Calculated properties

AgIr3 [#221] by vdW-DF-cx (remark: doubtful: it includes the strain energy of another functional's geometry) -> energy of mixing from Ir and Ag in the Fm-3m structure 495.4 meV/atom
face-centered cubic Pd by EAM (force field) -> volume 14.7 Å³ per atom [expt.: volume 14.71 Å³/atom (diffraction)]
ordered Ta0.5Nb0.5C [#129], superlattice with 2/2 periodicity by WC -> density of states within about 0.4 eV of the Fermi level 0.342 states/eV per atom
B1 SrSe by DFT-LDA -> calculated band gap 2.29 eV [expt.: band gap 3.81 eV (NaCl structure, 2 K, indirect, X-Gamma)]
tetragonal YC2 by PW91 -> density of states within about 0.2 eV of the Fermi level 0.263 states/eV per atom, mean Fermi velocity 9.125 10⁵ m/s
antifluorite Rb2Te [Fm-3m], -1% uniaxial strain along [001] by HSE -> calculated smallest direct gap 2.792 eV
Nb2CSi [#187] by GGA-PBEsol -> bulk modulus 217 GPa
RuNiGe2 [#123] by PET-OMat-S (machine-learned potential) -> bulk modulus 164 GPa
HgZn2Se2Te [P3m1] by Stillinger-Weber (force field) -> volume 26.2 Å³ per atom
niccolite (NiAs), external pressure of 15 GPa by GGA-PBEsol (remark: without LO-TO splitting) -> top optical phonon 347 cm⁻¹
K2Te [#225], +2% (001) biaxial strain by PBE+D3 -> volume 46.3 Å³ per atom [expt.: unstrained K2Te (Fm-3m): volume 45.15 Å³/atom (diffraction)]
AlBP2 [#160] by GGA-PBEsol (remark: without LO-TO splitting) -> top optical phonon 706 cm⁻¹
cubic BAs [#216], external pressure of 10 GPa by GGA-PBEsol -> volume 12.7 Å³ per atom [expt.: BAs (F-43m) at ambient pressure: volume 13.63 Å³/atom (diffraction)]
ZrCoAs [F-43m] by PET-OMat-S (machine-learned potential) -> shear modulus (Hill average) 83.35 GPa, Young's modulus (Hill average) 206.8 GPa, elastic constant C11 254.8 GPa, elastic constant C12 72.17 GPa, elastic constant C44 78.44 GPa, Poisson's ratio (Hill average) 0.241
InTiAlP3 [P3m1] by RPBE (remark: doubtful: it includes the strain energy of another functional's geometry) -> energy of formation -0.38 eV per atom
RuMoN [#119] by vdW-DF-cx -> density of states within about 0.2 eV of the Fermi level 0.787 states/eV per atom